{"formula": "Zr3CN2 (10-10) surface", "sg": "P-3m1, No. 164", "case": "5.6 Å film", "xc": "GGA-PBE", "WF [eV]": 3.58}
{"formula": "Ta2NbGe3Si3 (001) surface", "sg": "C2, No. 5", "case": "20.1 Å film", "xc": "GGA-PBE", "WF [eV]": 4.30}
{"formula": "ThTl3", "case": "slab model of the (111) surface, about 11 Å thick, with Y for the outermost Th", "xc": "r²SCAN+SOC", "remark": "doubtful", "WF [eV]": 3.97}
{"formula": "4H-Ag (0001) surface", "sg": "P63/mmc, No. 194", "case": "7.0 Å film", "xc": "DFT-LDA", "remark": "doubtful", "WF [eV]": 4.88, "experimental value": "Ag (phase not stated): work function = 4.5 eV (approximate value, before Cs deposition)"}
{"formula": "Pt3Se4Te2", "sg": "P3m1", "case": "sheet, 1 layer", "xc": "vdW-DF-cx", "remark": "doubtful", "WF [eV]": 4.81}
{"formula": "Sr2Pt2Cd (100) surface", "sg": "Immm, No. 71", "case": "4.5 Å film", "xc": "GGA-PBEsol", "WF [eV]": 3.06}
{"formula": "MoCrSi2 (001) surface", "sg": "P21, No. 4", "case": "4.7 Å film", "xc": "GGA-PBEsol", "WF [eV]": 4.23}
{"formula": "Cr2SbTe (11-20) surface", "sg": "P-6m2, No. 187", "case": "8.0 Å film", "xc": "HSEsol", "remark": "doubtful: this k-mesh is coarse for a metal", "WF [eV]": 4.94}
{"formula": "TaPbSe2", "sg": "P-6m2", "case": "(11-20) surface, 10.2 Å film", "xc": "AM05", "WF [eV]": 3.94}
{"formula": "B2 CoAl", "sg": "Pm-3m", "case": "(110) surface, 5.9 Å film", "xc": "GGA-PBEsol", "WF [eV]": 4.93}
{"formula": "CoMn (10-10) surface", "sg": "R-3m, No. 166", "case": "3.5 Å film", "xc": "GGA-PBE", "remark": "doubtful", "WF [eV]": 4.05}
{"formula": "RuNiSnSi", "sg": "Pmn21", "case": "(100) surface, 5.5 Å film", "xc": "r²SCAN", "WF [eV]": 4.46}
{"formula": "alpha-Zr (10-10) surface", "case": "16.5 Å film", "xc": "GGA-PBEsol", "WF [eV]": 3.90, "experimental value": "Zr (P63/mmc): work function = 4.05 eV (photoelectric measurement)"}
{"formula": "CoCu (11-20) surface", "sg": "P-6m2, No. 187", "case": "7.4 Å film", "xc": "GGA-PBEsol", "WF [eV]": 4.50}
{"formula": "TiAl2 (010) surface", "sg": "Cmmm, No. 65", "case": "6.0 Å film", "xc": "GGA-PBE", "WF [eV]": 4.23}
{"formula": "In2SbI", "case": "Se_I defect in a sheet, 11.1% Se", "xc": "GGA-PBEsol", "remark": "doubtful", "WF [eV]": 4.67}